RbKMg2P2 (rubidium potassium magnesium phosphide) (space group P4mm); PBEsol; theoretical lowest direct bandgap 1.699 eV
AgAuS2 (silver gold sulfide) (space group C2/m); r²SCAN (remark: doubtful: the gap is so narrow that the bands may be crossed or inverted); theoretical lowest direct bandgap 0.995 eV
Ir4S3OCl4 (space group P3m1); GW (G0W0 from r²SCAN); theoretical lowest direct bandgap 2.224 eV
MgCdGe2As4 (space group I-4), +1% uniaxial deformation along [100]; mBJ; theoretical lowest direct bandgap 1.077 eV
MgHgSe2 (magnesium mercury selenide) (space group P-4m2); HSE06; theoretical lowest direct bandgap 1.498 eV
K2PdCl4 (space group P4/mmm); PBEsol; theoretical lowest direct bandgap 1.500 eV [lab value: optical gap = 1.83 eV (single crystal, 8 K, optical absorption)]
rhombohedral tungsten(IV) sulfide, +2.4% uniaxial deformation along [11-20]; DSH; theoretical lowest direct bandgap 2.244 eV [lab value: unstrained WS2 (3R, R3m): smallest direct gap = 2.06 eV (77 K, A exciton transition energy, exciton binding not added)]
K2NiF4-type Rb2MgF4 (space group I4/mmm); PBE0; theoretical lowest direct bandgap 9.372 eV
GaAlB2P4 (space group Amm2), -3% (001) biaxial strain, out-of-plane dimension fixed; HSE06; theoretical lowest direct bandgap 1.349 eV; strain energy 25.70 meV/atom; average in-plane stress (tensile positive) -9.295 GPa
CdCN2 (cadmium carbodiimide) (space group R-3m), under +1.2% shear between [11-20] and [1-100]; HSE06; theoretical lowest direct bandgap 3.662 eV; strain energy 0.176 meV/atom; τ 0.351 GPa
CuBS2 (space group I-42d), +1% uniaxial strain along [110], other dimensions held; r²SCAN; theoretical lowest direct bandgap 1.940 eV [lab value: CuBS2 (I-42d): optical gap = 3.61 eV (at an unstated temperature, by diffuse reflectance, on a powder)]
B2Al2P3As (space group P3m1); HSE06; theoretical lowest direct bandgap 1.904 eV
CsRbCd2P2 (cesium rubidium cadmium phosphide) (space group P4mm), in the unit cell of CsRbCd2As2; PBEsol; theoretical lowest direct bandgap 0.410 eV
SrMgSSe (space group R3m); TM; theoretical lowest direct bandgap 2.958 eV
Ag2InF5 (silver indium fluoride) (space group Immm); LDA; theoretical lowest direct bandgap 0.617 eV
SrSiO3 (strontium metasilicate) (space group Pm-3m), uniaxial ε_[110] = +3%, ε_⊥ = 0; vdW-DF-cx; theoretical lowest direct bandgap 3.138 eV
Pb2O3 (dilead trioxide) (space group P21/c), +1% uniaxial deformation along [100]; HSE06; theoretical lowest direct bandgap 2.170 eV
Ag3AlGa2O6 (silver aluminum gallium oxide) (space group C2/m), -1% uniaxial deformation along [001]; PBEsol; theoretical lowest direct bandgap 1.130 eV
SnF4 (stannic fluoride) (space group I-43m), at 6 gigapascals; r²SCAN+D3(BJ) (remark: doubtful); theoretical lowest direct bandgap 2.399 eV
BaSnO3 (barium metastannate) (space group Cmcm); RS-DDH; theoretical lowest direct bandgap 4.309 eV [lab value: BaSnO3 (cubic perovskite, Pm-3m): smallest direct gap = 3.57 eV (single crystal, 300 K, STEM-EELS)]
SnGeO4 (space group I-4m2); DSH; theoretical lowest direct bandgap 4.992 eV
CsIn2ClBr2 (space group I4/mmm); HSE06; theoretical lowest direct bandgap 2.825 eV; harmonic average of the effective mass of holes over crystal directions 0.525 m0; C11 21.83 GPa; C12 14.94 GPa; C13 5.71 GPa; C33 25.87 GPa
Al5P2AsSb2 (space group I-4m2); evGW0@r²SCAN; theoretical lowest direct bandgap 1.639 eV
delafossite silver indium oxide, uniaxial ε_[11-20] = +2%, ε_⊥ = 0; r²SCANh; theoretical lowest direct bandgap 2.318 eV [lab value: unstrained AgInO2 (3-layer polytype, R-3m): smallest direct gap = 3.0 eV (powder, diffuse reflectance)]